First-principles data

* Mo2WNbSe8 (#187), neutral W on the Se site (site 4 of 4), 36 atoms per supercell: rev-vdW-DF2 near-Fermi-level density of states (DOS, window half-width ≈ 0.4 eV) 0.364 states/eV per atom
* WHfCN (#156), neutral C on the N site, pure-element reservoirs, 36-atom supercell: WC (remark: doubtful: it includes the strain energy of another functional's geometry) E_f 2.02 eV
* BiSbI3Br3, sheet: HSEsol calculated band gap Eg 3.02 eV
* w-boron nitride (#186), (11-20) surface plane, 7.7 Å thin film: DFT (PBE) CBM depth below vacuum 2.66 eV [experimental value: BN (cubic, F-43m): electron affinity = -0.3 eV]
* CdSnTe2 (#166), (11-20) surface plane, 8.7 Å thin film: optB88-vdW VBM depth below vacuum 4.64 eV
* paraguanajuatite (dibismuth triselenide), sheet, number of layers: 2: PBE+D3(BJ) VBM depth below vacuum 5.55 eV
* Al5Cu2Ni2Pt (#156), (11-20) surface plane, 4.0 Å thin film: DFT (PBE) electron work function 4.32 eV
* GeC7 (#215), Sn-on-Ge substitution, 1/8 substitution: DFT (PBEsol) (remark: doubtful: it includes the strain energy of another functional's geometry) substitutional energy 4.86 eV
* Pd3Rb2Se4 (#70), Fe-on-Pd substitution (site 2 of 2), 1/12 substitution: DFT (PBEsol) cell spin magnetic moment 2 μB, highest spin moment of any atom 2.023 μB
* ZrGeSi2N4O2 (#1): MACE-MPA-0 (machine-learned potential) vt (polycrystal) 3.505 km/s, Debye temperature ΘD from the average sound velocity 483.2 K
* Bi4CdCaO12 (#6): DFT (PBEsol) hole effective mass (harmonic mean over directions) 2.221 m_e, ω_max(Γ) of the simulation cell 618.7 cm-1
* AlIn2P2Sb (#44), (010) surface plane, 10.6 Å thin film: MACE-MPA-0 (machine-learned potential) E_surf 0.54 J/m2
* Nb4CN3 (Cm), neutral N vacancy (site 3 of 3), 24-atom cell, from the pure elements: DFT (PBE) E_f 3.73 eV
* MoN (P63/mmc), P substituting for N, 1 in 16: r2SCAN meta-GGA substitutional energy 1.87 eV
* ReTaS2Te2 (#44), (110) surface plane, 5.1 Å thin film: DFT (PBEsol) E_surf 0.63 J/m2
* Al2CuRu (#123), (110) surface plane, 6.4 Å thin film: DFT-LDA electron work function 4.97 eV
* tetragonal WSi2 (I4/mmm), (110) surface, 6.9 Å film: DFT (PBE) electron work function 4.34 eV [experimental value: WSi2 (I4/mmm): work function = 4.62 eV]
* TiTaSiGe (Pmn21): PET-OMat-S (machine-learned potential) ΔHf -0.33 eV/atom
* Ga2NiSe4 (#121), (101) surface plane, 14.8 Å thin film: DFT (PBE) net magnetization 0.28 μB per atom
* Ti2Ga (P63/mmc), (10-10) surface, 11.6 Å film: PET-OMat-S (machine-learned potential) E_surf 1.98 J/m2
* half-Heusler TiCoAs (F-43m), neutral Ti vacancy, 24-atom cell, from the pure elements: DFT (PBEsol) E_f 4.27 eV
* MoWTaS6 (#8), neutral S-site vacancy (site 4 of 6), 27 atoms per supercell: rev-vdW-DF2 (remark: doubtful) near-Fermi-level density of states (DOS, window half-width ≈ 0.4 eV) 0.332 states/eV per atom
* Ru3FeNi4 (#166): SevenNet-l3i5 (machine-learned potential) bulk modulus 228 GPa
* MgPbS2 (Pmmn), (010) surface, 14.2 Å film: DFT (PBEsol) calculated band gap Eg 1.29 eV
* lanthanum hexaboride (#221): DFT (PBEsol) cell volume per atom 10.1 A^3/atom [experimental value: volume = 10.26 Å³/atom (diffraction)]
* InGaAlAs3 (P3m1), (11-20) surface, 6.2 Å film: DFT (PBE) (remark: doubtful: it includes the strain energy of another functional's geometry) E_surf 0.60 J/m2
* Hf2SSe2Te (P3m1), As substituting for S, 1 in 4: r2SCAN+rVV10 near-Fermi-level density of states (DOS, window half-width ≈ 0.4 eV) 0.187 states/eV per atom
* RuWN (#129), C-on-N substitution, 12.5% C substitution: DFT (PBEsol) near-Fermi-level density of states (DOS, window half-width ≈ 0.4 eV) 0.610 states/eV per atom
* rutile iridium(IV) oxide, (001) surface plane, 6.3 Å thin film: DFT (PBEsol) E_surf 2.59 J/m2
* Al2GaB3N6 (#8), neutral N-site vacancy (next to 2 Al and 2 B), 36 atoms per supercell: HSE06@PBE calculated largest gap near EF 1.632 eV, calculated highest occupied to lowest unoccupied eigenvalue gap 1.146 eV, cell spin magnetic moment 1 μB, highest spin moment of any atom 0.078 μB
* IrCu2Al3 (Cmmm), (100) surface, 4.2 Å film: DFT (PBEsol) calculated band gap Eg 0.00 eV
* Hf3Si3N8 (#146), neutral N-site vacancy (next to 3 Si), pure-element reservoirs, 28-atom supercell: DFT (PBEsol) (remark: doubtful: it includes the strain energy of another functional's geometry) E_f 5.04 eV